[LDA] Sr2ZrTiO6 (I4/m), F substituting for O (4-fold site), 8.33% F: calculated max. energy gap near EF = 2.910 eV, calculated HOMO-LUMO energy gap ΔEHL = 0.000 eV
[LDA] PdNiSi2 (Pmn21, orthorhombic): DOS within ~0.2 eV of EF = 0.248 states/eV per atom
[revPBE+D3(BJ)] copper monoxide (CuO) (P42/mmc, tetragonal), substitutional Cl impurity at the O site, 25% Cl doping, +1% biaxial strain in the (001) plane: DOS within ~0.4 eV of EF = 0.615 states/eV per atom
[TPSS] hafnium(IV) oxide (HfO2), (100) slab, approximately 7 Å thick, with Se on the outermost O sites: calculated bandgap energy = 0.00 eV
[revTPSS] anatase-type tin(IV) oxide, substitutional Ti impurity at the Sn site, 1/10 substitution (remark: doubtful: it includes the strain energy of another functional's geometry): energy of substitution = -3.56 eV
[r2SCAN] SnGe (I-4m2), As substituting for Ge, under +1.5% of biaxial strain in the (001) plane, 6.25% As: DOS within ~0.4 eV of EF = 0.125 states/eV per atom
[RPBE] Mg3Cd3S3Te2Se (P31m), (10-10) surface, 6.5 Å film: E_vac − E_CBM = 3.32 eV
[HSEsol] tetragonal indium(II) telluride (100) surface, 8.6 Å thick film: calculated bandgap energy = 1.02 eV [experimental value: bulk InTe (tetragonal TlSe-type, I4/mcm): band gap = 0.4 eV (77 K, scanning tunnelling spectroscopy)]
[LDA] Mg3Al4 (C2/m), Zn substituting for Al (next to 6 Al and 6 Mg), 8.33% Zn (remark: doubtful: the cells may differ in a second way, such as a distortion that only some of them made, so their differences needn't come from the stated change): unit-cell edge length a = 10.38 Å, lattice constant b = 3.030 Å, cell length c = 8.152 Å, average nearest-neighbor distance at the 12-coordinate dopant site = 2.929 Å, volume change per atom = 0.930 %
[LDA] Hf3SnO8 (Immm), Al substituting for Hf (site 1 of 2), 1 in 6 (remark: doubtful: the moment doesn't fit the electron count, so bands are partly filled on this k-mesh): calculated max. energy gap near EF = 2.582 eV, calculated HOMO-LUMO energy gap ΔEHL = 0.000 eV
[PET-OMat-S (machine-learned potential)] RbMnSb (P4/nmm, tetragonal), substitutional Mg impurity at the Mn site, -1.5% biaxial strain in the (001) plane (indexed on the ordered cell), 1 in 8: energy of substitution = -1.31 eV
[PBE] diamond-cubic germanium (001) surface, 13.0 Å thick hydrogen-passivated film: ionization potential (IP) = 4.64 eV
[SCAN] cubic trivanadium silicide: DOS within ~0.4 eV of EF = 1.188 states/eV per atom
[PBE] ordered Sn0.5Si0.5O2 (110) surface (I41/amd, tetragonal), 11.6 Å thick film: ionization potential (IP) = 7.89 eV
[r2SCAN] SnSi2 (C2/m, monoclinic): formation energy per atom = 0.10 eV/atom
[AM05] NaCrSe2 (R-3m, rhombohedral), neutral vacancy on the Cr sublattice, 28-atom simulation cell, with respect to the elemental phases (remark: doubtful: it includes the strain energy of another functional's geometry): formation energy E_f = 2.49 eV
[LDA] Al2CS (R3m), neutral Al vacancy (3-fold site), 28-atom cell: total magnetic moment per cell = 2.989 Bohr magnetons, max. atomic spin moment ms = 0.729 Bohr magnetons
[PET-OMat-S (machine-learned potential)] Mg2PtSi (P63/mmc, hexagonal): formation energy per atom = -0.62 eV/atom
[HSEsol] ordered W0.5Mo0.5Se2 (Pmma, orthorhombic), 2D sheet, 3 monolayers: E_vac − E_CBM = 3.91 eV
[PBEsol] zirconium(III) nitride (ZrN) (P63/mmc, hexagonal) (remark: doubtful): mean Fermi velocity ⟨vF⟩ = 4.724 10⁵ m/s
[ADP (force field)] bcc elemental chromium (110) surface, 4.0 Å thick film: surface energy per unit area = 2.36 J/m2 [experimental value: Cr (bcc, Im-3m): mean surface energy = 2.2 J/m²]
[PBEsol] NiAgIn4 (I422, tetragonal) (remark: doubtful: it includes the strain energy of another functional's geometry): AgIn2–NiIn2 mixing energy (I4/mcm endmembers as reference) = 46.12 meV/atom
[SCAN] GaAlAsSb (R3m), neutral Al-on-As antisite, 28-atom cell (remark: doubtful: the moment doesn't fit the electron count, so bands are partly filled on this k-mesh): total magnetic moment per cell = 0.870 Bohr magnetons, max. atomic spin moment ms = 0.109 Bohr magnetons
[PBE] lithium manganese arsenate (LiMnAsO4) (I-4, tetragonal), (100) slab, 7.5 Å thick film: max. atomic spin moment ms = 4.418 Bohr magnetons
[PBEsol] BaPbTi2O6 (I4mm): unit-cell edge length a = 5.549 Å, cell length c = 8.229 Å
[PBE+D3(BJ)] BiInSe3 (R3m, rhombohedral), 2D sheet, 3 monolayers: CBM effective mass = 0.34 mₑ
[PBEsol] copper silver sulfide (AgCuS) (Cmcm, orthorhombic), (010) slab, 13.4 Å thick film: calculated min. direct gap = 0.674 eV [experimental value: bulk AgCuS (room-temperature orthorhombic (beta), Cmc21): band gap = 1.25 eV (powder, 300 K, diffuse reflectance)]
[PBE] boron antimonide (BSb), substitutional Al impurity at the B site in a sheet, 1/16 substitution: ionization potential (IP) = 4.76 eV
[PET-OMAD-S (machine-learned potential)] Hg3SeTe2 (P3m1, trigonal), neutral vacancy on the Te sublattice (site 1 of 2), 24-atom simulation cell, with respect to the elemental phases: formation energy E_f = 1.60 eV
[PBEsol] PtSeTe (P3m1), (11-20) surface, 7.9 Å film: workfunction = 5.05 eV
[LDA] ordered Ga0.5Al0.5P (P3m1, trigonal), substitutional Pb impurity at the Al site (site 2 of 3), 1/9 substitution (remark: doubtful: it includes the strain energy of another functional's geometry): energy of substitution = 2.57 eV
[HSE06@PBE] gold sesquioxide (Au2O3) (Fdd2, orthorhombic), (010) slab, 13.0 Å thick film (remark: doubtful: the step to a band edge, which was taken from another method's bands, may not hold here): E_vac − E_CBM = 6.41 eV